| compound | symmetry | case | functional | V/N [A^3/atom] | observed |
|---|---|---|---|---|---|
| ordered ScTe0.5S0.5 | R-3m | - | hybrid DFT (HSE06) | 21.0 | - |
| Ru8Ge | I4/mmm | - | PET-OMat-S (machine-learned potential) | 14.0 | - |
| BaSnF6 | Fm-3m | +1.6% biaxial strain in the (111) plane | DFT (r2SCAN) | 23.7 | - |
| V2CrRuN4 | P3m1 | - | SevenNet-0 (machine-learned potential) | 9.0 | - |
| Pd6AlPb | Amm2 | - | PET-OMat-S (machine-learned potential) | 16.2 | - |
| ordered Fe2Si1.5Ge1.5 | C222 | -0.75% uniaxial strain along [001] | CHGNet 0.3.0+D3(BJ) (machine-learned potential) | 12.5 | - |
| HfGeO4 | I41/a | +1.2% biaxial strain in the (110) plane | DFT (r2SCAN) | 10.4 | unstrained HfGeO4 (I41/a): volume = 10.34 Å³/atom (diffraction) |
| Nb2TiN3 | Immm | +3% biaxial strain in the (100) plane | DFT (r2SCAN) | 10.7 | - |
| Sr2ZrTiO6 | P21/c | - | SevenNet-0 (machine-learned potential) | 13.3 | - |
| RbMg4Bi3 | P4/mmm | - | DFT (LDA) | 30.6 | - |
| NiCoGe | I4mm | - | DFT (LDA) | 11.0 | - |
| Al9Y3N2 | P-3m1 | - | r²SCAN+D3(BJ) | 18.2 | - |
| Ce2LiCuO2S2 | P21/m | - | DFT (PBEsol) | 15.6 | - |
| CoNiGe2 | P21/m | - | hybrid DFT (HSE06) | 12.6 | - |
| cubic AgTaO3 | - | - | DFT (PBEsol) | 12.3 | AgTaO3 (R3c): volume = 12.10 Å³/atom (diffraction) |
| UNi4Zn | F-43m | +0.8% biaxial strain in the (001) plane | DFT (r2SCAN) | 13.1 | - |
| CaAg2Se4 | I41/a | at 1 GPa | DFT (r2SCAN) | 24.1 | - |
| Au2CdSiS3Te | Cm | - | DFT (r2SCAN) | 24.1 | - |
| ordered Mg1.5Zn0.5TiSiO6 | P1 | - | SevenNet-l3i5+D3(BJ) (machine-learned potential) | 11.0 | - |
| SnGe3Pb6 | Imm2 | - | PET-MAD-S 1.6 (machine-learned potential) | 35.0 | - |
| NbRu5PtAl5 | I-4m2 | - | MS0 | 13.7 | - |
| Ge7Si | P-4m2 | - | Tersoff (force field) | 22.3 | - |
| ordered Si0.2Ge0.8 | R-3m | -2% biaxial strain in the (11-20) plane | DFT (PBEsol) | 21.5 | - |
| In2NiAu3Sn3 | P3m1 | - | r²SCAN+rVV10 | 22.3 | - |